{"compound": "trigonal Hf8Al2C3N3", "space_group": "P3m1, #156", "method": "PET-OMat-S (machine-learned potential)", "elastic constant C44 [GPa]": 119.6}
{"compound": "tetragonal rutile SnO2", "system": "Imma input geometry", "method": "MACE-MPA-0 (machine-learned potential)", "elastic constant C44 [GPa]": 86.04, "energy relative to the rutile structure [meV/atom]": 0.000, "experimental value": "C44 = 103 GPa (single crystal, ultrasonic pulse superposition)"}
{"compound": "rhombohedral BaSrNBr", "space_group": "R3m, #160", "method": "PET-MAD-S 1.6 (machine-learned potential)", "elastic constant C44 [GPa]": 24.90, "Poisson's ratio (Hill average)": 0.261, "longitudinal speed of sound in a polycrystal [km/s]": 3.921, "transverse speed of sound in a polycrystal [km/s]": 2.229, "elastic Debye temperature [K]": 246.1}
{"compound": "half-Heusler ScNiSb", "space_group": "F-43m", "method": "r²SCAN", "elastic constant C44 [GPa]": 70.33, "Poisson's ratio (Hill average)": 0.234, "longitudinal speed of sound in a polycrystal [km/s]": 5.633, "transverse speed of sound in a polycrystal [km/s]": 3.320, "elastic Debye temperature [K]": 412.1}
{"compound": "rhombohedral Al5P2As3", "space_group": "R3m, #160", "method": "SevenNet-l3i5+D3(BJ) (machine-learned potential)", "elastic constant C44 [GPa]": 29.62}
{"compound": "trigonal Sr3MgNb2O9", "space_group": "P-3m1, #164", "method": "SevenNet-l3i5 (machine-learned potential)", "elastic constant C44 [GPa]": 58.27, "Poisson's ratio (Hill average)": 0.291, "longitudinal speed of sound in a polycrystal [km/s]": 6.551, "transverse speed of sound in a polycrystal [km/s]": 3.558, "elastic Debye temperature [K]": 498.0}
{"compound": "rhombohedral Sn3Si5", "space_group": "R3m, #160", "method": "PET-OMat-S (machine-learned potential)", "elastic constant C44 [GPa]": 34.41}
{"compound": "rhombohedral PdAl", "space_group": "R-3m, #166", "system": "using the AuAl cell parameters", "method": "SevenNet-0 (machine-learned potential)", "elastic constant C44 [GPa]": 36.75, "Poisson's ratio (Hill average)": 0.387, "longitudinal speed of sound in a polycrystal [km/s]": 3.886, "transverse speed of sound in a polycrystal [km/s]": 1.667, "elastic Debye temperature [K]": 216.0}
{"compound": "rhombohedral Hf2Zr2SnSe10", "space_group": "R-3m, #166", "method": "MACE-MPA-0 (machine-learned potential)", "remark": "doubtful: it relaxed to a cell whose proportions differ from the given one's by over 8%", "elastic constant C44 [GPa]": 15.53}
{"compound": "tetragonal LuTaSe4", "space_group": "P-4m2, #115", "method": "SevenNet-0 (machine-learned potential)", "elastic constant C44 [GPa]": 8.46}
{"compound": "tetragonal PbSn4S5", "space_group": "I4/mmm, #139", "method": "PET-OMAD-S (machine-learned potential)", "elastic constant C44 [GPa]": 11.22, "Poisson's ratio (Hill average)": 0.315, "longitudinal speed of sound in a polycrystal [km/s]": 4.001, "transverse speed of sound in a polycrystal [km/s]": 2.079, "elastic Debye temperature [K]": 240.0}
{"compound": "BaCaW2O8", "space_group": "I-4", "method": "PET-MAD-S 1.6 (machine-learned potential)", "elastic constant C44 [GPa]": 27.51, "Poisson's ratio (Hill average)": 0.324, "longitudinal speed of sound in a polycrystal [km/s]": 4.271, "transverse speed of sound in a polycrystal [km/s]": 2.179, "elastic Debye temperature [K]": 295.4}
{"compound": "Cu", "method": "PBE", "elastic constant C44 [GPa]": 76.68, "Poisson's ratio (Hill average)": 0.340, "longitudinal speed of sound in a polycrystal [km/s]": 4.830, "transverse speed of sound in a polycrystal [km/s]": 2.380, "elastic Debye temperature [K]": 346.7, "experimental value": "C44 = 75.1 GPa (A1, single crystal, 298 K, adiabatic), Poisson's ratio = 0.343 (A1 (fcc)), longitudinal speed of sound = 4.62 km/s (ultrasonic), transverse speed of sound = 2.325 km/s (polycrystal, 295 K), Debye temperature = 343 K (compiled low-temperature limit)"}
{"compound": "AlB2-type MgB2", "method": "PET-OMAD-S (machine-learned potential)", "elastic constant C44 [GPa]": 67.88}
{"compound": "SbScSe2Te", "space_group": "R3m", "method": "PET-OMAD-S+D3(BJ) (machine-learned potential)", "elastic constant C44 [GPa]": 46.52, "Poisson's ratio (Hill average)": 0.243}
{"compound": "rhombohedral VNbCSi", "space_group": "R3m, #160", "method": "PET-MAD-S 1.6 (machine-learned potential)", "elastic constant C44 [GPa]": 106.6, "Poisson's ratio (Hill average)": 0.294, "longitudinal speed of sound in a polycrystal [km/s]": 7.273, "transverse speed of sound in a polycrystal [km/s]": 3.927, "elastic Debye temperature [K]": 558.5}
{"compound": "rhombohedral MgZn3SnO6", "space_group": "R3m, #160", "method": "SevenNet-l3i5 (machine-learned potential)", "elastic constant C44 [GPa]": 48.25}
{"compound": "rhombohedral In4Ga3P7", "space_group": "R3m, #160", "method": "PET-OMat-S (machine-learned potential)", "elastic constant C44 [GPa]": 31.93, "Poisson's ratio (Hill average)": 0.264, "Vickers hardness (empirical estimate) [GPa]": 5.425, "longitudinal speed of sound in a polycrystal [km/s]": 5.066, "transverse speed of sound in a polycrystal [km/s]": 2.868, "elastic Debye temperature [K]": 329.0}
{"compound": "tetragonal Nb2MoRu9", "space_group": "P4/mmm, #123", "method": "PET-OMat-S (machine-learned potential)", "elastic constant C44 [GPa]": 164.6, "Poisson's ratio (Hill average)": 0.298, "longitudinal speed of sound in a polycrystal [km/s]": 6.148, "transverse speed of sound in a polycrystal [km/s]": 3.299, "elastic Debye temperature [K]": 448.2}
{"compound": "rhombohedral MgSiAs2", "space_group": "R-3m, #166", "method": "PET-MAD-S 1.6 (machine-learned potential)", "elastic constant C44 [GPa]": 49.22, "Poisson's ratio (Hill average)": 0.245, "longitudinal speed of sound in a polycrystal [km/s]": 5.583, "transverse speed of sound in a polycrystal [km/s]": 3.244, "elastic Debye temperature [K]": 402.9}
{"compound": "trigonal K4SbTaO6", "space_group": "P3, #143", "method": "SevenNet-l3i5+D3(BJ) (machine-learned potential)", "elastic constant C44 [GPa]": 6.14, "Poisson's ratio (Hill average)": 0.323}
{"compound": "hexagonal Ni6AuHg", "space_group": "P-6m2, #187", "method": "PET-OMat-S (machine-learned potential)", "elastic constant C44 [GPa]": 39.82}
{"compound": "trigonal HgMn3Te4", "space_group": "P-3m1, #164", "method": "PET-OMat-S (machine-learned potential)", "elastic constant C44 [GPa]": 4.33}
{"compound": "Pt2CoPdSi8", "space_group": "R-3m", "method": "MACE-MPA-0 (machine-learned potential)", "elastic constant C44 [GPa]": 22.03}
{"compound": "rhombohedral ScZnInO4", "space_group": "R3m, #160", "method": "SevenNet-l3i5+D3(BJ) (machine-learned potential)", "elastic constant C44 [GPa]": 48.17}
{"compound": "trigonal Hg2SSe", "space_group": "P3m1, #156", "method": "PBEsol", "remark": "doubtful", "elastic constant C44 [GPa]": 12.09, "Poisson's ratio (Hill average)": 0.382, "longitudinal speed of sound in a polycrystal [km/s]": 3.067, "transverse speed of sound in a polycrystal [km/s]": 1.342, "elastic Debye temperature [K]": 149.9}
{"compound": "trigonal Al8Te2Se3S3", "space_group": "P3m1, #156", "method": "MACE-MPA-0+D3(BJ) (machine-learned potential)", "elastic constant C44 [GPa]": 10.81}
{"compound": "rock salt ScBi", "space_group": "Fm-3m, #225", "method": "optB88-vdW", "elastic constant C44 [GPa]": 23.36}
{"compound": "rhombohedral YInOSe", "space_group": "R3m, #160", "method": "MACE-MPA-0 (machine-learned potential)", "elastic constant C44 [GPa]": 19.74, "Poisson's ratio (Hill average)": 0.292, "longitudinal speed of sound in a polycrystal [km/s]": 3.977, "transverse speed of sound in a polycrystal [km/s]": 2.155, "elastic Debye temperature [K]": 250.0}
{"compound": "rhombohedral ScInO3", "space_group": "R3c, #161", "method": "MACE-MPA-0 (machine-learned potential)", "elastic constant C44 [GPa]": 70.87}
{"compound": "MnCo3PbGe3", "space_group": "R3", "method": "MACE-MPA-0 (machine-learned potential)", "elastic constant C44 [GPa]": 35.81, "Poisson's ratio (Hill average)": 0.338, "longitudinal speed of sound in a polycrystal [km/s]": 3.991, "transverse speed of sound in a polycrystal [km/s]": 1.976, "elastic Debye temperature [K]": 270.9}
{"compound": "rhombohedral Ru2NiCo", "space_group": "R-3m, #166", "method": "PET-OMat-S (machine-learned potential)", "elastic constant C44 [GPa]": 118.4, "Poisson's ratio (Hill average)": 0.262, "longitudinal speed of sound in a polycrystal [km/s]": 6.066, "transverse speed of sound in a polycrystal [km/s]": 3.445, "elastic Debye temperature [K]": 492.1}